Relaxed structures from a DFT study of Fe on Y's site in Y3Al5O12 (Ia-3d)

They can include metastable forms and reference structures, such as a clean host or a free molecule. Learned potentials proposed many of the starting structures, and made any amorphous part.

A periodic cell (Al40FeO96Y23, charge +1, atomic moments summing to 3.9 μB), relaxed in r2SCAN:
160
Lattice="0 0 -12.0104 0 12.0104 0 12.0104 0 0" pbc="T T T"
Al 9.005 1.493 -11.982
Al 3.016 4.501 -12.005
Y 9.019 4.496 -11.998
Al 6.011 6.002 -12.008
Al 5.991 12.008 -12.006
O 11.401 10.212 -11.664
O 5.376 1.771 -11.617
O 6.606 4.208 -11.626
O 0.61 7.782 -11.648
O 7.78 0.356 -11.391
O 4.225 5.635 -11.391
O 10.23 6.372 -11.398
O 1.793 11.561 -11.363
O 9.654 2.599 -10.768
O 2.408 3.371 -10.794
O 8.42 8.646 -10.795
O 3.614 9.354 -10.806
Y 0.052 3.036 -10.464
Al 6.011 2.985 -10.499
Y 6.01 8.999 -10.518
Al 11.977 8.987 -10.545
O 0.378 5.396 -10.216
O 6.373 6.626 -10.215
O 5.583 11.41 -10.21
O 11.887 0.476 -10.134
O 3.146 1.125 -9.625
O 8.636 4.786 -9.617
O 2.62 7.227 -9.613
O 9.432 10.808 -9.608
O 1.211 9.654 -9.458
O 7.236 2.381 -9.366
O 4.763 3.53 -9.374
O 10.814 8.398 -9.371
Fe 1.501 11.711 -9.308
Al 4.423 0.036 -9.034
Y 7.507 0.004 -9.004
Al 2.942 3.002 -8.971
Al 9.026 3 -8.996
Al 1.502 6.002 -8.997
Y 4.507 5.996 -9.007
Al 7.511 6.008 -9.009
Y 10.509 5.996 -8.995
Al 2.986 8.976 -9.046
Al 9.024 9.012 -9.011
Al 10.592 11.984 -8.972
O 7.235 9.627 -8.652
O 1.201 2.535 -8.615
O 10.782 3.629 -8.623
O 4.767 8.482 -8.643
O 3.127 10.886 -8.533
O 9.447 1.194 -8.405
O 2.66 4.817 -8.393
O 8.644 7.226 -8.403
O 11.87 11.394 -7.884
O 5.568 0.602 -7.814
O 6.367 5.397 -7.802
O 0.375 6.622 -7.79
Y 5.998 3.008 -7.499
Al 12 3.032 -7.481
Y 0.024 8.998 -7.501
Al 6.01 9.037 -7.516
O 2.401 8.677 -7.251
O 3.606 2.64 -7.213
O 8.413 3.364 -7.215
O 9.639 9.402 -7.237
O 10.222 5.644 -6.603
O 4.223 6.4 -6.623
O 7.779 11.652 -6.627
O 1.804 0.393 -6.471
O 11.409 1.795 -6.368
O 6.606 7.814 -6.389
O 5.361 10.25 -6.409
O 0.599 4.24 -6.345
Al 0.063 0.038 -6.005
Al 5.989 0.012 -6.008
Al 3.015 1.527 -5.976
Y 9.017 1.509 -6
Y 2.998 4.523 -5.995
Al 9.01 4.506 -5.999
Al 0 6.013 -5.995
Al 6.004 6.017 -6.006
Al 3.006 7.533 -6.022
Y 9.009 7.514 -6.007
Al 9.004 10.519 -6.023
Y 2.953 10.554 -5.972
O 6.603 1.792 -5.644
O 5.398 4.229 -5.631
O 11.4 7.803 -5.644
O 0.596 10.225 -5.638
O 10.252 11.644 -5.478
O 4.233 0.385 -5.379
O 7.791 5.644 -5.407
O 1.792 6.403 -5.409
O 2.406 2.663 -4.768
O 9.617 3.377 -4.779
O 3.6 8.659 -4.799
O 8.409 9.392 -4.8
Y 0.007 3.013 -4.485
Al 6.006 3.009 -4.502
Y 5.996 9.02 -4.512
Al 11.998 9.014 -4.506
O 0.344 0.615 -4.191
O 11.645 5.413 -4.207
O 5.636 6.623 -4.219
O 6.379 11.401 -4.222
O 8.648 1.206 -3.611
O 3.37 4.801 -3.595
O 9.378 7.223 -3.608
O 2.626 10.803 -3.612
O 4.793 2.405 -3.364
O 7.225 3.601 -3.363
O 1.207 8.407 -3.378
O 10.79 9.627 -3.373
Al 1.502 0.012 -3.006
Y 4.506 0.013 -3.012
Al 7.504 0 -3
Y 10.508 0.001 -3.012
Al 3.005 3.014 -2.995
Al 9.011 3.002 -2.991
Y 1.502 6.003 -3.005
Al 4.508 6.014 -3.002
Y 7.508 6.005 -3.003
Al 10.508 6.006 -2.994
Al 3 9.009 -3.013
Al 9.004 9.01 -3.006
O 10.792 2.385 -2.608
O 1.213 3.599 -2.606
O 7.219 8.414 -2.642
O 4.785 9.621 -2.635
O 2.63 1.219 -2.386
O 9.379 4.789 -2.385
O 3.37 7.227 -2.401
O 8.642 10.804 -2.382
O 6.37 0.605 -1.783
O 5.637 5.4 -1.785
O 11.645 6.607 -1.781
O 0.384 11.406 -1.781
Y 6.006 3.001 -1.494
Al 12.009 2.987 -1.475
Al 6.002 9.009 -1.509
Y 12.004 8.983 -1.517
O 8.409 2.619 -1.195
O 3.615 3.364 -1.205
O 9.611 8.631 -1.219
O 2.395 9.371 -1.226
O 1.798 5.63 -0.601
O 7.796 6.366 -0.595
O 4.201 11.648 -0.609
O 10.248 0.365 -0.526
O 5.404 7.789 -0.377
O 6.595 10.224 -0.362
O 0.604 1.757 -0.331
O 11.415 4.209 -0.35
Y 2.981 1.508 -0.01
Al 0.005 5.995 0.001
Y 3.011 7.491 -0.025
Al 9.013 7.499 0.001
Al 3.038 10.474 -0.02
Y 9.005 10.501 -0.009
Al 0.018 11.972 -0.032

A periodic cell (Al40FeO96Y23, charge -2, atomic moments summing to 3 μB), relaxed in r2SCAN with forces of up to 0.11 eV/Å left:
160
Lattice="0 0 -12.0104 0 12.0104 0 12.0104 0 0" pbc="T T T"
Al 5.99 0.004 -11.996
Y 9.023 4.492 -12.002
Y 3 7.504 -12.001
Y 9.011 10.507 -12.001
Y 2.938 1.477 -11.915
O 0.595 7.781 -11.675
O 11.375 10.201 -11.659
O 5.422 1.792 -11.639
O 6.612 4.219 -11.636
O 1.75 11.596 -11.501
O 7.792 0.362 -11.404
O 4.231 5.64 -11.422
O 10.219 6.372 -11.41
O 9.593 2.631 -10.798
O 2.407 3.42 -10.786
O 8.396 8.635 -10.8
O 3.627 9.373 -10.812
Y 0.067 2.908 -10.485
Al 6.007 3.003 -10.501
Y 5.99 9.021 -10.508
Al 12.003 8.99 -10.526
O 11.588 0.619 -10.281
O 0.38 5.424 -10.228
O 6.387 6.606 -10.225
O 5.622 11.409 -10.211
O 3.431 1.277 -9.627
O 8.646 4.787 -9.614
O 2.667 7.201 -9.635
O 9.385 10.797 -9.609
O 7.223 2.397 -9.369
O 4.808 3.637 -9.368
O 10.775 8.397 -9.394
O 1.224 9.476 -9.414
Fe 1.508 0.294 -9.32
Y 7.508 0.001 -9.009
Al 3.007 3.003 -8.994
Al 9.025 2.99 -9.011
Al 1.517 6.011 -9.012
Y 4.511 6.017 -9.006
Al 7.518 6.003 -9.008
Y 10.53 6 -9.012
Al 2.98 9.047 -9.016
Al 9.012 9.012 -9.012
Al 4.443 12.005 -8.995
Al 10.573 11.998 -9
O 1.254 2.492 -8.595
O 10.797 3.601 -8.637
O 4.796 8.395 -8.641
O 7.219 9.613 -8.646
O 9.393 1.205 -8.406
O 2.662 4.816 -8.378
O 8.643 7.218 -8.402
O 3.387 10.767 -8.371
O 5.63 0.602 -7.793
O 6.387 5.408 -7.787
O 0.377 6.593 -7.795
O 11.623 11.372 -7.759
Y 0.031 9.092 -7.554
Al 0.007 3.012 -7.499
Y 6.003 2.995 -7.504
Al 6.002 9.015 -7.51
O 3.639 2.652 -7.197
O 8.407 3.372 -7.224
O 2.392 8.627 -7.22
O 9.591 9.373 -7.223
O 10.221 5.636 -6.613
O 4.227 6.387 -6.594
O 7.796 11.649 -6.609
O 1.78 0.406 -6.468
O 11.388 1.805 -6.37
O 0.601 4.227 -6.354
O 6.611 7.797 -6.378
O 5.422 10.227 -6.37
Y 2.973 10.559 -6.087
Al 0.024 0.009 -6.042
Al 6.002 0.005 -6.008
Al 3.011 1.52 -5.985
Y 9.024 1.501 -6.018
Y 3.005 4.518 -6.008
Al 9.008 4.504 -6.01
Al 0.004 6.019 -6.015
Al 6.011 6.012 -6.004
Al 3.006 7.523 -6
Y 9.017 7.515 -6.013
Al 9.013 10.515 -6.01
O 11.402 7.799 -5.656
O 6.619 1.794 -5.631
O 5.412 4.225 -5.629
O 0.612 10.224 -5.621
O 4.239 0.388 -5.392
O 7.797 5.638 -5.401
O 1.792 6.385 -5.394
O 10.218 11.646 -5.388
O 2.409 2.669 -4.777
O 9.603 3.376 -4.79
O 3.612 8.66 -4.795
O 8.403 9.382 -4.793
Y 0.003 2.995 -4.501
Al 6.01 3.006 -4.5
Y 5.997 9.018 -4.512
Al 12.008 9.004 -4.518
O 0.336 0.629 -4.196
O 11.64 5.412 -4.222
O 5.641 6.613 -4.215
O 6.372 11.407 -4.213
O 8.627 1.218 -3.602
O 3.376 4.798 -3.595
O 9.373 7.219 -3.61
O 2.627 10.799 -3.588
O 4.795 2.404 -3.368
O 7.219 3.613 -3.365
O 1.211 8.397 -3.381
O 10.787 9.598 -3.382
Al 1.487 0.006 -3.007
Y 4.483 0.007 -2.996
Al 7.497 0.002 -2.998
Y 10.503 0 -3.012
Al 3 3.003 -2.987
Al 9.003 3.003 -3.002
Y 1.502 6.009 -3.006
Al 4.507 6.012 -3.001
Y 7.507 6.007 -3.003
Al 10.507 6.004 -3.009
Al 3 9.019 -3.015
Al 9.003 9.008 -3.008
O 10.783 2.416 -2.635
O 1.21 3.623 -2.632
O 7.218 8.405 -2.635
O 4.794 9.617 -2.632
O 2.624 1.221 -2.419
O 9.374 4.793 -2.4
O 3.374 7.226 -2.409
O 8.627 10.79 -2.403
O 6.369 0.608 -1.784
O 5.64 5.404 -1.789
O 11.638 6.598 -1.794
O 0.341 11.382 -1.813
Y 5.992 2.997 -1.487
Al 12.002 3.013 -1.504
Y -0.001 9.01 -1.514
Al 6.007 9.013 -1.5
O 8.402 2.63 -1.215
O 3.607 3.362 -1.208
O 9.602 8.632 -1.222
O 2.403 9.357 -1.224
O 10.207 0.362 -0.632
O 1.794 5.636 -0.62
O 7.795 6.369 -0.609
O 4.218 11.64 -0.597
O 0.596 1.778 -0.416
O 11.407 4.212 -0.357
O 5.411 7.793 -0.372
O 6.607 10.227 -0.368
Al 9.007 1.494 0.001
Al 3.012 4.508 -0.009
Al 0.003 5.991 0.001
Al 6.011 6.006 0.001
Al 9.004 7.504 -0.002
Al 2.998 10.502 -0.009
Al 12.006 11.997 0

A periodic cell (Al40FeO96Y23, atomic moments summing to 4.8 μB), relaxed in r2SCAN:
160
Lattice="0 0 -12.0104 0 12.0104 0 12.0104 0 0" pbc="T T T"
Y 2.966 1.467 -11.99
Al 9.007 1.498 -11.994
Al 3.002 4.49 -12.003
Y 9.011 4.502 -12.003
Al 6.005 6.003 -12.008
Y 2.997 7.499 -12.009
Y 9.022 10.509 -12.006
Al 0.051 11.989 -11.983
Al 5.995 12.006 -12.004
O 0.596 7.779 -11.664
O 5.384 1.777 -11.617
O 6.612 4.21 -11.632
O 11.402 10.216 -11.644
O 1.801 11.624 -11.523
O 7.784 0.365 -11.392
O 4.221 5.624 -11.403
O 10.22 6.374 -11.409
O 9.63 2.621 -10.781
O 2.388 3.368 -10.775
O 8.406 8.647 -10.796
O 3.61 9.376 -10.803
Y 0.025 2.987 -10.501
Al 6.013 2.992 -10.502
Y 5.992 9.014 -10.511
Al 12 8.988 -10.524
O 0.371 5.401 -10.223
O 6.37 6.615 -10.214
O 5.588 11.409 -10.204
O 11.819 0.61 -10.147
O 3.232 1.192 -9.555
O 8.644 4.79 -9.608
O 2.658 7.203 -9.619
O 9.425 10.815 -9.61
O 7.231 2.392 -9.366
O 4.785 3.579 -9.375
O 10.778 8.392 -9.386
O 1.202 9.499 -9.396
Y 7.507 0.002 -9.007
Al 10.592 0.01 -9.016
Al 3.001 3.011 -8.992
Al 9.024 2.998 -9.002
Al 1.506 6.011 -9.015
Y 4.505 6.011 -9.008
Al 7.509 6.007 -9.004
Y 10.514 6.019 -9.011
Al 2.952 9.035 -9.032
Al 9.019 9.016 -9.014
Al 4.423 12.006 -9.001
Fe 1.505 0.266 -8.734
O 1.22 2.364 -8.572
O 10.81 3.612 -8.639
O 4.769 8.467 -8.637
O 7.23 9.628 -8.645
O 9.419 1.206 -8.406
O 2.627 4.784 -8.402
O 8.634 7.226 -8.397
O 3.188 10.88 -8.399
O 5.595 0.603 -7.803
O 6.375 5.395 -7.793
O 0.377 6.613 -7.797
O 11.786 11.467 -7.82
Y 6.006 3.01 -7.499
Al 11.992 3.014 -7.481
Y 0.037 9.03 -7.543
Al 6.006 9.027 -7.512
O 3.622 2.653 -7.21
O 8.415 3.37 -7.218
O 2.401 8.644 -7.219
O 9.63 9.404 -7.233
O 1.784 0.437 -6.643
O 10.227 5.641 -6.613
O 4.221 6.38 -6.616
O 7.783 11.654 -6.618
O 11.392 1.8 -6.356
O 0.608 4.226 -6.367
O 6.604 7.805 -6.383
O 5.383 10.239 -6.388
Al 0.002 0.019 -5.997
Al 5.99 0.008 -6.011
Al 3.023 1.529 -5.994
Y 9.008 1.511 -6
Y 3.006 4.516 -5.993
Al 9.01 4.513 -6.004
Al 0.005 6.019 -6.01
Al 6.009 6.011 -6.006
Al 3.009 7.516 -6.009
Y 9.019 7.518 -6.016
Y 2.978 10.518 -6.019
Al 9.001 10.518 -6.017
O 11.411 7.805 -5.653
O 6.599 1.792 -5.64
O 5.405 4.225 -5.627
O 0.614 10.245 -5.642
O 4.204 0.371 -5.397
O 7.796 5.648 -5.405
O 1.795 6.382 -5.402
O 10.229 11.645 -5.431
O 2.396 2.643 -4.783
O 9.609 3.383 -4.785
O 3.613 8.652 -4.798
O 8.401 9.388 -4.8
Al 6.004 3.006 -4.497
Y 12.007 3.017 -4.493
Al 0.001 9.017 -4.518
Y 6.003 9.018 -4.507
O 0.376 0.608 -4.224
O 11.642 5.407 -4.223
O 5.637 6.614 -4.218
O 6.37 11.413 -4.22
O 8.639 1.217 -3.614
O 3.372 4.786 -3.602
O 9.377 7.224 -3.615
O 2.633 10.797 -3.609
O 4.787 2.397 -3.369
O 7.218 3.605 -3.362
O 1.213 8.405 -3.386
O 10.792 9.617 -3.386
Y 4.501 -0.001 -2.989
Al 7.505 0.006 -3.003
Y 10.509 0.003 -2.995
Al 2.999 3 -2.99
Al 9.005 3.004 -2.998
Y 1.502 6.007 -3.002
Al 4.506 6.002 -3.002
Y 7.507 6.007 -3.002
Al 10.509 6.008 -3.009
Al 3.004 9.005 -3.009
Al 9.009 9.012 -3.007
Al 1.498 12.005 -2.997
O 10.792 2.394 -2.629
O 1.208 3.608 -2.628
O 7.223 8.409 -2.638
O 4.794 9.612 -2.636
O 2.627 1.213 -2.398
O 9.377 4.792 -2.397
O 3.373 7.216 -2.408
O 8.644 10.806 -2.395
O 6.38 0.613 -1.783
O 5.637 5.395 -1.786
O 11.642 6.601 -1.794
O 0.345 11.4 -1.806
Y 5.995 2.994 -1.492
Al 12.004 3.002 -1.494
Y 0.006 9.011 -1.51
Al 6.008 9.009 -1.501
O 8.409 2.627 -1.205
O 3.603 3.356 -1.204
O 9.612 8.638 -1.221
O 2.408 9.355 -1.231
O 1.791 5.623 -0.604
O 7.791 6.372 -0.601
O 4.236 11.634 -0.617
O 10.243 0.373 -0.546
O 0.603 1.792 -0.367
O 11.4 4.211 -0.357
O 5.402 7.79 -0.372
O 6.608 10.224 -0.363
Al 0 6 -0.004
Al 9.006 7.509 -0.002
Al 3.013 10.497 -0.022

A periodic cell (Al40FeO96Y23, charge -1, atomic moments summing to 3.9 μB), relaxed in r2SCAN:
160
Lattice="0 0 -12.0104 0 12.0104 0 12.0104 0 0" pbc="T T T"
Y 2.971 1.474 -11.959
Al 9.01 1.495 -12.002
Y 9.019 4.497 -11.999
Al 0.003 5.994 -12.008
Y 2.997 7.501 -12.007
Y 9.021 10.508 -12.003
Al 0.025 11.994 -11.985
Al 5.996 12.005 -12.004
O 0.598 7.781 -11.66
O 11.393 10.207 -11.651
O 5.399 1.78 -11.63
O 6.61 4.21 -11.638
O 1.786 11.62 -11.473
O 7.788 0.363 -11.403
O 4.222 5.628 -11.412
O 10.222 6.372 -11.407
O 9.616 2.623 -10.788
O 2.395 3.376 -10.788
O 8.403 8.638 -10.798
O 3.623 9.369 -10.809
Y 0.032 2.953 -10.485
Al 6.005 2.995 -10.503
Y 5.992 9.014 -10.509
Al 12.008 8.996 -10.52
O 11.711 0.593 -10.202
O 0.374 5.404 -10.222
O 6.376 6.607 -10.224
O 5.615 11.407 -10.213
O 3.308 1.201 -9.596
O 8.64 4.787 -9.612
O 2.651 7.209 -9.625
O 9.397 10.804 -9.612
O 7.226 2.395 -9.371
O 4.786 3.593 -9.375
O 10.787 8.398 -9.383
O 1.218 9.543 -9.407
Fe 1.496 0.086 -9.003
Al 2.984 2.982 -8.993
Al 9.019 2.995 -9.003
Al 1.51 6.006 -9.009
Y 4.503 6.009 -9.007
Al 7.509 6.003 -9.008
Y 10.518 6.007 -9.007
Al 2.977 9.038 -9.021
Al 9.016 9.013 -9.012
Al 4.441 12.001 -9.003
Y 7.506 12.009 -9.008
Al 10.571 12.006 -9.002
O 1.22 2.446 -8.612
O 10.793 3.61 -8.634
O 4.787 8.412 -8.64
O 7.224 9.615 -8.646
O 9.398 1.205 -8.406
O 2.647 4.798 -8.393
O 8.637 7.22 -8.403
O 3.322 10.797 -8.392
O 5.617 0.602 -7.801
O 6.376 5.399 -7.792
O 0.373 6.601 -7.797
O 11.689 11.399 -7.793
Al -0.001 3.008 -7.497
Y 5.995 2.995 -7.506
Al 6.005 9.013 -7.513
Y 0.036 9.069 -7.537
O 3.624 2.645 -7.206
O 8.406 3.37 -7.218
O 2.392 8.628 -7.225
O 9.608 9.384 -7.227
O 1.784 0.405 -6.567
O 10.223 5.636 -6.609
O 4.222 6.38 -6.603
O 7.791 11.648 -6.613
O 11.39 1.8 -6.366
O 0.602 4.224 -6.361
O 6.61 7.798 -6.378
O 5.406 10.229 -6.381
Y 2.971 10.536 -6.068
Al 0.023 0.013 -6.033
Al 5.997 0.004 -6.011
Al 3.007 1.512 -5.998
Y 9.02 1.501 -6.011
Y 2.999 4.51 -6.006
Al 9.008 4.506 -6.005
Al 0.004 6.016 -6.011
Al 6.008 6.009 -6.006
Al 3.004 7.518 -6.004
Y 9.02 7.513 -6.016
Al 9.01 10.515 -6.011
O 11.406 7.801 -5.653
O 6.611 1.789 -5.637
O 5.407 4.222 -5.63
O 0.615 10.231 -5.628
O 4.223 0.374 -5.397
O 7.795 5.641 -5.402
O 1.793 6.381 -5.396
O 10.227 11.642 -5.408
O 2.405 2.649 -4.781
O 9.609 3.376 -4.785
O 3.611 8.655 -4.798
O 8.405 9.38 -4.795
Y 0.007 3 -4.499
Al 6.008 3.002 -4.501
Al 0.002 9.008 -4.517
Y 5.995 9.019 -4.51
O 0.359 0.616 -4.211
O 11.641 5.407 -4.22
O 5.639 6.612 -4.216
O 6.377 11.407 -4.218
O 8.639 1.216 -3.605
O 3.375 4.789 -3.599
O 9.377 7.218 -3.611
O 2.632 10.798 -3.599
O 4.793 2.398 -3.37
O 7.221 3.605 -3.365
O 1.212 8.398 -3.38
O 10.793 9.605 -3.38
Al 1.495 0 -3.003
Y 4.497 -0.001 -3.003
Al 7.506 0 -3
Al 3.001 2.998 -2.992
Al 9.008 3.001 -2.998
Y 1.503 6.005 -3.004
Al 4.507 6.005 -3.002
Y 7.508 6.005 -3.004
Al 10.509 6.003 -3.005
Al 3.001 9.012 -3.014
Al 9.008 9.008 -3.007
Y 10.512 12.009 -3.005
O 10.793 2.402 -2.627
O 1.212 3.611 -2.626
O 7.221 8.403 -2.639
O 4.793 9.611 -2.634
O 2.63 1.213 -2.402
O 9.377 4.79 -2.396
O 3.375 7.22 -2.407
O 8.64 10.795 -2.397
O 6.376 0.606 -1.785
O 5.64 5.396 -1.789
O 11.64 6.6 -1.789
O 0.353 11.395 -1.8
Al 0 3.002 -1.49
Y 5.995 2.99 -1.494
Y 0.007 9.009 -1.508
Al 6.008 9.007 -1.503
O 8.406 2.629 -1.208
O 3.61 3.356 -1.208
O 9.609 8.633 -1.22
O 2.404 9.36 -1.223
O 10.23 0.367 -0.586
O 1.793 5.627 -0.61
O 7.795 6.367 -0.604
O 4.225 11.635 -0.609
O 0.606 1.783 -0.373
O 11.404 4.21 -0.355
O 5.406 7.787 -0.374
O 6.611 10.221 -0.368
Al 3.004 4.492 0.001
Al 6.007 6 0.001
Al 9.007 7.503 0
Al 3.005 10.5 -0.008

A periodic cell (Al20FeO48Y11, charge -2, atomic moments summing to 3 μB), relaxed in r2SCAN with forces of up to 0.19 eV/Å left:
80
Lattice="6.0052 6.0052 -6.0052 6.0052 6.0052 6.0052 6.0052 -6.0052 -6.0052" pbc="T T T"
O 11.613 0.637 -10.272
Al 10.597 0.006 -8.997
O 13.268 2.525 -8.595
O 9.411 1.219 -8.414
Al 12.029 3.028 -7.494
O 8.429 3.355 -7.228
O 7.821 -0.35 -6.616
O 6.623 -4.214 -6.412
O 11.41 1.813 -6.368
O 12.622 4.238 -6.343
Al 9.034 -1.492 -6.012
Al 6.022 0.001 -5.997
Y 9.038 1.51 -6.005
Al 9.022 4.503 -6.019
Y 15.036 4.524 -5.999
Al 6.02 6.01 -5.996
O 6.625 1.797 -5.66
O 7.774 5.6 -5.515
O 10.243 -0.355 -5.402
O 13.82 6.385 -5.387
O 8.421 -2.585 -4.781
O 14.434 2.676 -4.779
O 9.642 3.383 -4.8
Y 6.07 -3.079 -4.474
Al 6.023 3.006 -4.512
Y 12.017 3.016 -4.495
O 6.4 -0.571 -4.211
O 12.367 0.638 -4.193
O 11.645 5.427 -4.205
O 8.672 1.216 -3.62
O 15.413 4.807 -3.583
O 9.446 7.282 -3.632
O 4.803 2.411 -3.376
O 7.246 3.524 -3.401
O 13.234 8.404 -3.365
Fe 7.551 6.127 -3.268
Al 3.029 -2.995 -3.014
Y 4.52 0.009 -2.998
Al 7.531 0.015 -2.998
Y 10.521 0.019 -3.005
Al 3.025 3.014 -2.986
Al 9.002 3.054 -3.004
Al 10.464 6.014 -2.992
Y 13.533 6.018 -3
Al 9.014 9.003 -2.988
O 4.801 -2.388 -2.624
O 10.807 2.422 -2.629
O 13.235 3.631 -2.635
O 8.678 -1.181 -2.374
O 2.644 1.224 -2.418
O 9.406 4.779 -2.355
O 6.394 0.599 -1.784
O 5.64 5.372 -1.752
O 11.65 6.606 -1.786
Al 12.019 3.029 -1.496
Y 6.039 3.085 -1.525
Y 12.017 9.015 -1.505
O 8.406 2.631 -1.211
O 3.601 3.361 -1.204
O 9.645 8.654 -1.196
O 4.237 -0.364 -0.597
O 10.231 0.388 -0.612
O 7.803 6.407 -0.456
O 11.446 4.225 -0.342
Y 9.007 4.547 -0.059
Al 6.011 0.026 0.007
Al 9.024 1.523 0.008
Al 6.046 6.022 -0.031
Al 9.027 7.528 0.022
Y 2.972 1.487 0.089
O 5.438 1.806 0.352
O 6.632 4.227 0.395
O 11.398 10.219 0.362
O 10.257 6.397 0.611
O 9.608 2.664 1.211
Al 6.017 3.006 1.5
O 8.649 4.801 2.421
O 4.81 3.623 2.637
Al 7.512 6.018 3.002
O 6.365 5.394 4.198

A periodic cell (Al20FeO48Y11, charge -2, atomic moments summing to 3 μB), relaxed in r2SCAN with forces of up to 0.18 eV/Å left:
80
Lattice="6.0052 6.0052 -6.0052 6.0052 6.0052 6.0052 6.0052 -6.0052 -6.0052" pbc="T T T"
O 11.549 0.653 -10.315
Al 10.566 0.009 -9.043
O 13.224 2.531 -8.632
O 9.377 1.197 -8.429
Al 12.001 3.004 -7.51
O 8.403 3.328 -7.236
O 7.789 -0.384 -6.63
O 6.619 -4.227 -6.413
O 11.376 1.798 -6.371
O 12.61 4.206 -6.358
Al 9.001 -1.524 -6.026
Al 11.984 -0.002 -5.982
Y 9.006 1.478 -6.029
Al 9.005 4.481 -6.032
Y 15.02 4.497 -6.014
Al 6.028 5.99 -5.981
O 6.592 1.761 -5.668
O 7.785 5.605 -5.562
O 10.205 -0.384 -5.405
O 13.812 6.349 -5.397
O 8.382 -2.621 -4.805
O 14.419 2.643 -4.788
O 9.626 3.345 -4.82
Y 6.023 -3.103 -4.485
Al 6.003 2.972 -4.522
Y 12.005 3 -4.501
O 6.367 -0.597 -4.229
O 12.356 0.613 -4.202
O 11.633 5.394 -4.227
O 9.459 7.284 -3.678
O 8.653 1.175 -3.643
O 15.399 4.779 -3.595
O 4.794 2.383 -3.38
O 7.256 3.488 -3.426
O 13.203 8.375 -3.373
Y 4.497 -0.018 -3.009
Al 7.511 -0.027 -3.016
Y 10.506 -0.031 -2.997
Al 3.016 2.991 -2.994
Al 9.023 2.959 -3.03
Al 10.45 6.015 -3.039
Y 13.504 5.983 -3.009
Al 8.975 8.959 -3.013
O 4.766 -2.411 -2.637
O 10.801 2.379 -2.643
O 13.222 3.604 -2.641
O 8.657 -1.213 -2.389
O 2.633 1.201 -2.428
O 9.423 4.731 -2.419
Fe 7.503 5.381 -2.397
O 6.383 0.565 -1.8
O 11.617 6.574 -1.801
O 5.581 5.393 -1.748
Y 6.05 3.034 -1.511
Al 12.007 2.999 -1.505
Y 11.995 8.992 -1.516
O 8.424 2.561 -1.241
O 3.591 3.336 -1.213
O 9.614 8.62 -1.21
O 4.236 -0.396 -0.615
O 10.223 0.344 -0.636
O 7.739 6.41 -0.508
O 11.412 4.191 -0.357
Y 8.953 4.499 -0.065
Al 6.007 -0.008 -0.011
Al 9.026 1.474 0.001
Al 11.987 5.972 -0.013
Al 8.998 7.499 0.008
Y 2.977 1.455 0.073
O 5.437 1.772 0.336
O 6.577 4.219 0.419
O 11.39 10.192 0.361
O 10.21 6.359 0.595
O 9.566 2.643 1.199
Al 5.976 2.972 1.502
O 8.619 4.776 2.408
O 4.782 3.611 2.634
Al 8.998 2.987 2.982
Al 7.494 5.993 3.005
O 6.347 5.365 4.19

A periodic cell (Al20FeO48Y11, charge +3, net moment 4 μB), relaxed in HSE06 with forces of up to 0.13 eV/Å left:
80
Lattice="6.0052 6.0052 -6.0052 6.0052 6.0052 6.0052 6.0052 -6.0052 -6.0052" pbc="T T T"
O 12.053 0.47 -9.923
Al 10.561 0.006 -9.025
O 13.27 2.714 -8.536
O 9.43 1.203 -8.441
Al 11.884 3.069 -7.42
O 8.427 3.327 -7.248
O 7.791 -0.359 -6.606
O 11.387 1.784 -6.356
O 6.588 -4.238 -6.324
O 12.579 4.235 -6.322
Al 9.087 4.445 -6.082
Al 9.008 -1.494 -5.991
Y 9.005 1.482 -6.019
Y 15 4.507 -5.99
Al 12 6.008 -5.987
O 6.601 1.813 -5.627
O 7.82 5.544 -5.465
O 10.229 -0.368 -5.374
O 13.792 6.391 -5.418
O 8.439 -2.673 -4.785
O 14.433 2.654 -4.793
O 9.6 3.357 -4.793
Y 6.007 -2.914 -4.527
Al 5.956 3.037 -4.538
Y 12.044 3.005 -4.474
O 6.367 -0.611 -4.232
O 12.36 0.632 -4.165
O 11.609 5.424 -4.194
O 8.615 1.228 -3.591
O 15.432 4.818 -3.64
O 9.063 7.016 -3.618
Fe 7.779 5.606 -3.532
O 7.195 3.822 -3.427
O 13.235 8.378 -3.365
O 4.843 2.42 -3.341
Al 9.06 -2.943 -2.998
Y 4.497 0.017 -3.033
Al 7.474 0.014 -3.012
Y 10.517 0.016 -2.997
Al 9.052 2.939 -3.014
Al 3.029 3.029 -3.016
Al 10.481 6.032 -3.008
Y 13.526 6.007 -3.006
O 4.789 -2.387 -2.657
O 10.797 2.426 -2.622
O 13.247 3.607 -2.622
O 9.214 4.834 -2.549
O 8.599 -1.219 -2.407
O 2.647 1.232 -2.392
O 6.363 0.616 -1.787
O 11.599 6.624 -1.803
O 5.487 5.295 -1.644
Y 6.037 2.918 -1.452
Al 12.028 3.002 -1.49
Y 12.03 8.993 -1.504
O 8.404 2.668 -1.246
O 3.645 3.411 -1.219
O 9.61 8.633 -1.247
O 4.219 -0.359 -0.633
O 10.241 0.376 -0.562
O 7.74 6.373 -0.547
O 11.381 4.225 -0.394
Y 2.988 1.51 -0.086
Al 9.006 1.519 -0.012
Al 11.986 6.021 -0.012
Al 8.982 7.51 -0.026
Y 8.936 4.533 0.059
Al 6.04 6.032 0.101
O 11.4 10.261 0.348
O 5.351 1.777 0.397
O 6.608 4.193 0.391
O 10.202 6.377 0.592
O 9.659 2.617 1.207
Al 6.018 2.978 1.514
O 8.642 4.793 2.385
O 4.784 3.544 2.638
Al 9.015 2.984 2.981
Al 7.525 6.012 3.002
O 6.379 5.393 4.195
Al 6.016 5.976 5.923
